[HSE06@PBE] WMoO6 [P4mm], -2% biaxial strain in the (001) plane: calculated VBM–CBM gap = 1.79 eV
[GLLB-SC] ZrS2 [P42/nmc]: calculated VBM–CBM gap = 1.76 eV [measured: ZrS2 (1T octahedral layered, P-3m1): band gap 1.68 eV]
[rVV10] Ge2BiGaTe5 [P3m1]: calculated VBM–CBM gap = 0.00 eV
[HSE06@PBE] ZnSe [P63mc], on the lattice of ZnS: calculated VBM–CBM gap = 3.15 eV [measured: unstrained ZnSe (zincblende, F-43m): band gap 2.82 eV (direct)]